Simulation summary

Q: What does HSE06@PBE give for orthorhombic SiS2 (Ibam)?
A: The computed largest energy gap near the Fermi level is 3.715 eV and the computed energy gap between occupied and unoccupied states is 3.715 eV.

Q: What does DFT-PBE give for the neutral point defect V_O (site 2 of 6) in MgCdSn2O6 (Cm) (30-atom supercell)?
A: The computed largest energy gap near the Fermi level is 1.581 eV and the computed energy gap between occupied and unoccupied states is 1.581 eV.

Q: What does HSE06@PBE give for the neutral point defect Se_Te (site 4 of 5) in BiSb3SeTe5 (Cm) (30-atom supercell)?
A: The computed largest energy gap near the Fermi level is 0.646 eV and the computed energy gap between occupied and unoccupied states is 0.646 eV.

Q: What does PBE+D4 give for Hg substituting for Al in GaAlInP3 (P3m1) (1 in 4)?
A: The computed largest energy gap near the Fermi level is 0.990 eV and the computed energy gap between occupied and unoccupied states is 0.000 eV.

Q: What does HSEsol give for NaInSe2 (R-3m)?
A: The computed largest energy gap near the Fermi level is 1.819 eV and the computed energy gap between occupied and unoccupied states is 1.819 eV.

Q: What does HSEsol give for Hf2ZrSnS8 (P2/m)?
A: The computed largest energy gap near the Fermi level is 0.631 eV and the computed energy gap between occupied and unoccupied states is 0.631 eV.

Task: estimate the DFT-HSE06 result for the neutral point defect Ge_Si (site 2 of 2) in GeSi5N8 (I-4) (28-atom supercell).
Answer: computed largest energy gap near the Fermi level 5.043 eV and computed energy gap between occupied and unoccupied states 5.043 eV

Q: What does DFT-r2SCAN give for the neutral point defect V_In (site 5 of 6) in In6PAs5 (Cm) (36-atom supercell)?
A: The computed largest energy gap near the Fermi level is 0.327 eV and the computed energy gap between occupied and unoccupied states is 0.000 eV.

Q: What does PBEsol+D3(BJ) give for Rb3AuO2 (R-3c)?
A: The computed largest energy gap near the Fermi level is 1.868 eV and the computed energy gap between occupied and unoccupied states is 1.868 eV.

Q: What does DFT-HSE06 give for a neutral Ba vacancy in Ba2ZrTiO6 (Fm-3m) (30-atom cell)?
A: The computed largest energy gap near the Fermi level is 3.331 eV, the computed energy gap between occupied and unoccupied states is 0.000 eV and the largest on-site spin moment is 0.365 Bohr magnetons.
When undoped Ba2ZrTiO6 (alloy, Pm-3m) is measured, the band gap is 3.3 eV (diffuse reflectance).

Task: estimate the DFT-HSE06 result for the neutral point defect V_Cr in rhombohedral CrBr3 (32-atom supercell).
Answer: computed largest energy gap near the Fermi level 2.130 eV, computed energy gap between occupied and unoccupied states 0.598 eV, net μ_spin per cell 18 Bohr magnetons and largest on-site spin moment 3.072 Bohr magnetons
In the lab, undoped CrBr3 (R-3) shows an optical gap of 1.48 eV (1.6 K, photoluminescence).

Q: What does HSEsol give for Ba2TiSnO6 (Fm-3m)?
A: The computed largest energy gap near the Fermi level is 4.545 eV and the computed energy gap between occupied and unoccupied states is 4.545 eV.